With OFR2, we obtain for MnCN2 [P-6m2] (keeping the FeCN2 lattice) a calculated VBM–CBM gap of 0.00 eV. Experiment gives unstrained MnCN2 (R-3m) a band gap of 3.4 eV (powder, 295 K, N K-edge X-ray emission and absorption). With WC, we obtain for In5GaP2As4 [P4mm] (at 1.5 GPa) a calculated VBM–CBM gap of 0.00 eV. With r²SCAN, we obtain for Zn4HgSeTe4 [P1] a calculated VBM–CBM gap of 1.18 eV. With RS-DDH, we obtain for zinc-blende BeS a calculated VBM–CBM gap of 4.36 eV. Measurements on it find a band gap of 5.5 eV. Calculations on SrCa3O4 [Pm-3m] with HSE06 yield a calculated VBM–CBM gap of 5.03 eV. Calculations on MoP [P-6m2] (+1% biaxial strain in the (11-20) plane) with MS1 yield a calculated VBM–CBM gap of 0.00 eV. Experiment gives unstrained MoP (P-6m2) a band gap of 0 eV (a metal, no gap). With HISS, we obtain for TaRuCoGa [F-43m] ((111) plane strained biaxially by -2%) a calculated VBM–CBM gap of 0.00 eV. Calculations on Ba2Pt2Pd2P3 [I-4m2] (keeping the Ca2Pt2Pd2P3 lattice) with HSE06 yield a calculated VBM–CBM gap of 0.00 eV. With HSE06, we obtain for Rb2K2CdBi2 [R-3m] ((10-10) plane strained biaxially by +2%) a calculated VBM–CBM gap of 0.74 eV. Calculations on delafossite PdCoO2 (strained +3% in shear between [1-100] and [0001]) with PBEsol+DMFT yield a calculated VBM–CBM gap of 0.00 eV. As measured, unstrained PdCoO2 (R-3m) has a band gap of 0 eV (a metal, no gap). Calculations on C22H12N2O2S [P-1] (P = 1 GPa) with DSH yield a calculated VBM–CBM gap of 2.30 eV. With HSE06, we obtain for CePt4In [F-43m] (-1% biaxial strain in the (001) plane) a calculated VBM–CBM gap of 0.00 eV. Experimentally, unstrained CePt4In (cubic, F-43m) has a band gap of 0 eV (a metal, no gap).